{"compound": "LiTlO", "space_group": "P63mc", "method": "rVV10", "remark": "doubtful", "hole conductivity effective mass (directional harmonic mean) [m0]": 1.743}
{"compound": "cubic BiO2", "method": "MS-B86bl", "formation enthalpy [eV atom⁻¹]": -0.66}
{"compound": "Pd4Cd3Al", "space_group": "I4/mmm", "method": "r2SCAN", "a-axis lattice constant [Å]": 4.291, "density [g/cc]": 10.08, "⟨d_NN⟩ [Å]": 2.742}
{"compound": "Mg2CuGaSe4", "space_group": "I-4", "method": "MS-B86bl", "hole conductivity effective mass (directional harmonic mean) [m0]": 0.574}
{"compound": "FeCl2", "space_group": "R-3m", "method": "LDA", "net spin moment [μ_B/atom]": 1.33, "lab value": "saturation moment per atom 1.467 μB (single crystal, in a saturating field, 4.2 K, saturation magnetisation above the metamagnetic transition)"}
{"compound": "Al3NiRu", "space_group": "P3m1", "method": "r2SCAN", "compression modulus [GPa]": 148}
{"compound": "MgPb2", "space_group": "Pnma", "method": "HSE06", "DOS within ~0.4 eV of E_F [states/eV per atom]": 0.417}
{"compound": "LaGa2", "space_group": "P6/mmm", "system": "+1% uniaxial deformation along [1-100]", "method": "r2SCAN", "DOS within ~0.2 eV of E_F [states/eV per atom]": 0.459, "Fermi-surface average of v_F [10⁵ m/s]": 5.156, "energy relative to the unstrained structure [meV per atom]": 1.108, "uniaxial stress (tension positive) [GPa]": 1.502}
{"compound": "CrMn2Co", "space_group": "Fm-3m", "method": "PBEsol+SOC", "remark": "doubtful", "net spin moment [μ_B/atom]": 1.23}
{"compound": "NbFe3Te4", "space_group": "P-43m", "method": "HSE06", "remark": "doubtful", "calculated energy band gap [eV]": 1.15}
{"compound": "ZrRh4Ga3", "space_group": "R-3m", "system": "+1% biaxial strain in the (0001) plane", "method": "PET-MAD-S 1.6 (machine-learned potential)", "mean atomic volume [Å³ per atom]": 14.8}
{"compound": "MnAl2TiO6", "space_group": "R3", "system": "biaxially strained by -1% in the (0001) plane", "method": "rigid-ion Morse (force field)", "remark": "not the ground state", "mean atomic volume [Å³ per atom]": 9.5}